DFT results

- barium niobium sulfide (BaNbS3) (space group #194): PET-OMAD-S (machine-learned potential) volume 22.6 Å³/atom
- MgHg7O8 (space group P3m1): GGA-PBE volume 17.8 Å³/atom
- LaYGa2S6 (space group R32), at 15 GPa: GGA-PBE volume 18.1 Å³/atom
- KSr2AsCl2 (space group P-6m2): GGA-PBEsol volume 30.9 Å³/atom
- Li-Ag-Sn compound LiAg2Sn (space group #221): GGA-PBEsol volume 17.6 Å³/atom [measured: LiAg2Sn (Fm-3m): volume = 17.90 Å³/atom (293 K, diffraction)]
- Li8HfO6 (space group R-3), at 9 GPa: GGA-PBEsol volume 8.1 Å³/atom
- zirconium titanium niobium nitride (Zr2Ti2NbN5) (space group #71), (100) plane strained biaxially by +1.5%: r²SCAN volume 11.1 Å³/atom
- tungsten molybdenum nitride (W6MoN7) (space group #187), (11-20) plane strained biaxially by +1%: GGA-PBEsol volume 10.2 Å³/atom